Simulation summary

Te2MoO9 (P-3m1) by HSE → calculated minimum direct energy gap 1.773 eV
GaAs (gallium arsenide), (110)-plane biaxial strain: -1% by Tersoff (force field) (remark: without LO-TO splitting) → highest Γ-point phonon frequency 356 cm⁻¹ [measured: unstrained GaAs (F-43m): highest zone-centre phonon 269.1 cm⁻¹ (polycrystal, 295 K, micro-Raman)]
Nb6InSn (Pm-3) by revPBE (remark: doubtful: the k-mesh, or the interpolation on it, may be too coarse) → electronic DOS in a window of about ±0.2 eV centered on the Fermi energy 1.556 states/eV per atom
monoclinic Hf₃WSi₂ (hafnium tungsten silicide) (No. 5) by PET-MAD-S 1.6 (machine-learned potential) → average volume per atom 17.2 Å³ per atom
monoclinic intermetallic Ti₂AgAl₅ (No. 3) by r²SCAN → unit cell dimension a 4.953 Å, unit-cell parameter b 5.583 Å, c lattice constant 4.963 Å, ρ_calc 4.323 g/cm3, nearest-neighbor distance averaged over all atoms 2.759 Å, lattice parameter β (conventional cell) 108.7 °
orthorhombic intermetallic Er₂Fe₃Sn₅ (No. 72) by GGA-PBE → ΔE_f -0.18 eV per atom
monoclinic ordered Ta₀.₅Nb₀.₅AsSb₀.₂₅P₀.₇₅ (No. 8), (010)-plane biaxial strain: -1% by GGA-PBEsol → energy relative to the unstrained structure 4.007 meV atom⁻¹, mean in-plane stress σ_∥ (positive = tensile) -3.588 GPa
Fe5Co2PdNi2 (P4/mmm), at 2 GPa by GGA-PBE → electronic DOS in a window of about ±0.2 eV centered on the Fermi energy 1.136 states/eV per atom, spin polarization near the Fermi level -73.57 %, largest local spin magnetic moment μ_spin 2.865 μB
AlB5N4P2 (P3m1) by PBE+D3 (remark: doubtful: it includes the strain energy of another functional's geometry) → ΔE_f -0.24 eV per atom
cubic ordered Al₀.₇₅In₀.₂₅P (No. 215), uniaxial [001] strain of +1%, laterally clamped by GFN1-xTB (tight binding) (remark: without LO-TO splitting) → highest Γ-point phonon frequency 353 cm⁻¹
GeSi2N4 (Imma), -0.8% biaxial strain in the (001) plane by HSE06@PBE → calculated band-gap energy 3.07 eV
orthorhombic intermetallic TiTaCu₆ (No. 25) by EAM (force field) (remark: doubtful: it relaxed to a cell whose proportions differ from the given one's by over 8%; without LO-TO splitting) → highest Γ-point phonon frequency 295 cm⁻¹
Cd4Te3Se (P-43m), -3% biaxial strain in the (111) plane by DFT-LDA → unit cell dimension a 6.257 Å, ρ_calc 6.193 g/cm3, nearest-neighbor distance averaged over all atoms 2.659 Å, shortest Se–neighbor distance in the first coordination shell 2.612 Å, longest Se–X distance (X = first-shell neighbor) 2.613 Å, perpendicular strain ε_⊥ along the (111) normal 2.707 %
monoclinic IrPdSi₂ (iridium palladium silicide) (No. 11) by GGA-PBEsol → average volume per atom 14.4 Å³ per atom
CuPt-ordered GaInSb2 (R3m) by PET-OMAD-S (machine-learned potential) → relative energy E_rel (reference: P4̄m2 ordering) 6.159 meV atom⁻¹
NiAuSi4 (P4/mmm) by GGA-PBE → ΔE_f -0.01 eV per atom